First-principles data

compound, space group, system, functional, remark, result, measured
hexagonal-diamond Ge, "P63/mmc, no. 194", under biaxial strain of -1.2% in the (0001) plane, DFT (LDA), -, min. optical phonon freq. at Γ (imag. as negative) 52.52 cm^-1, -
B2 ZrCo, Pm-3m, -, DFT-PBEsol, -, mean atomic volume 15.5 Å^3/atom, volume = 16.29 Å³/atom (diffraction)
Ag2Ti7Cr2O19, C2/m, -, DFT-r2SCAN, -, net magnetic moment μ 0.13 μB/atom, -
sillimanite (Al2SiO5), -, under biaxial strain of +3% in the (100) plane, rigid-ion Morse (force field), -, energy relative to the unstrained structure 17.12 meV per atom; mean in-plane stress σ∥ (positive = tensile) 8.856 GPa, -
In4CdZnSe8, "C2, no. 5", uniaxial strain ε = +0.5% along [001], DFT-r2SCAN, -, maximum first-shell Se–neighbour separation r_max 2.654 Å; average transverse strain -0.128 %, -
Mo2NbTiN4, "Cm, no. 8", pressure: 4.5 GPa, DFT-r2SCAN, -, "near-Fermi-level density of states (DOS, window half-width ≈ 0.2 eV) 0.411 states/eV per atom", -
AlInO3, "R3m, no. 160", "uniaxially strained by +1.6% along [0001], zero transverse strain", DFT-PBEsol, -, theoretical direct band gap 2.088 eV, -
MgAl2O4, Imma, -, PBE+D3(BJ), -, theoretical energy gap 4.54 eV, -
GeSi11C2, "R3m, no. 160", under biaxial strain of -2.4% in the (0001) plane, GFN1-xTB (tight binding), -, "near-Fermi-level density of states (DOS, window half-width ≈ 0.4 eV) 0.163 states/eV per atom", -
rock-salt HoAs, -, -, DFT-r2SCAN, not the ground state, "near-Fermi-level density of states (DOS, window half-width ≈ 0.2 eV) 0.222 states/eV per atom; mean carrier speed at the Fermi energy 1.589 10⁵ m/s; DOS spin polarization near EF -58.52 %; maximum atom-resolved spin moment 3.876 Bohr magnetons", -
La5YO9, Cm, -3.6% biaxial strain in the (010) plane, WC, -, theoretical energy gap 3.63 eV, -
SnBiSbSe4, R3m, -, rev-vdW-DF2, doubtful: the gap is so narrow that the bands may be crossed or inverted, theoretical energy gap 0.05 eV, -